La3CoInS7 (P63): theory against experiment

Volume: calculated: r²SCAN 23.64 Å³/atom | measured: 23.24 Å³/atom (173 K, diffraction)